DFT results

[PET-OMat-S (machine-learned potential)] Fe3Co3Ga2C [P4mm], at 3 GPa: V/N = 11.0 Å³ per atom
[rev-vdW-DF2] CdSnCl4 (cadmium tin chloride) [#12]: V/N = 27.1 Å³ per atom
[DFT (PBEsol)] Ba2LaTaO6 (barium lanthanum tantalum oxide) [#12], +2% biaxial strain in the (001) plane: V/N = 16.3 Å³ per atom
[PW91+U] MnCr2S4 (manganese chromium sulfide) [#12], -1.2% uniaxial strain along [010]: max. atomic spin moment m_s = 4.318 μ_B [observed: unstrained MnCr2S4 (Fd-3m): ordered moment = 4.7 μB (for Mn, at 4.2 K, by neutron diffraction)]
[SevenNet-l3i5 (machine-learned potential)] Co2SSe [#99] (remark: doubtful: it includes the strain energy of another functional's geometry): heat of formation = -0.37 eV per atom
[MACE-MPA-0 (machine-learned potential)] LiO4Cl [Cmcm]: heat of formation = -0.73 eV per atom [observed: LiO4Cl (Pnma): formation enthalpy = -91 kcal/mol (298 K)]
[DFT (PBEsol)] intermetallic PtAu [#123], -1% biaxial strain in the (110) plane: unit cell dimension a = 2.821 Å, length of lattice vector c = 3.992 Å, density = 20.50 g/cm^3, mean nearest-neighbor separation = 2.803 Å, shortest Au–neighbor distance in the first coordination shell = 2.803 Å, distance from Au to its farthest first-shell neighbor = 2.840 Å
[DFT (PBEsol)] Mn3BN3 [#123]: magnetic moment = 1.20 μB/atom
[HSE06@PBE] CdZn2S3 (cadmium zinc sulfide) [#146], +2% biaxial strain in the (0001) plane, other dimensions held: calculated bandgap energy = 2.50 eV
[DFT (r2SCAN)] TaNb3Si3Ge [Pm]: V/N = 16.3 Å³ per atom
[PET-MAD-S 1.6 (machine-learned potential)] Ga7PAs6 [#146]: Voigt–Reuss–Hill shear modulus = 41.22 GPa, E_VRH = 102.0 GPa, second-order elastic constant C11 = 126.8 GPa, second-order elastic constant C12 = 37.45 GPa, second-order elastic constant C13 = 29.39 GPa, second-order elastic constant C33 = 135.2 GPa
[DFT (PBE)] Ga2Al3P3As2 [#8], -3% biaxial strain in the (100) plane: CBM effective mass = 0.35 mₑ
[rigid-ion Morse (force field)] MgCo4O5 (magnesium cobalt oxide) [#160]: second-order elastic constant C44 = 28.38 GPa
[DFT (PBEsol)] α-Sc, at 6 GPa (remark: without LO-TO splitting): highest Γ-point phonon frequency = 269 1/cm [observed: Sc (P63/mmc) at ambient pressure: highest zone-centre phonon = 230.5 cm⁻¹ (inelastic neutron scattering)]
[DFT-LDA] NaCl-type LaTe: V/N = 32.3 Å³ per atom [observed: volume = 33.11 Å³/atom (diffraction)]
[HSEsol] Cd5S2Se2Te [#119], at 2 GPa: calculated bandgap energy = 1.38 eV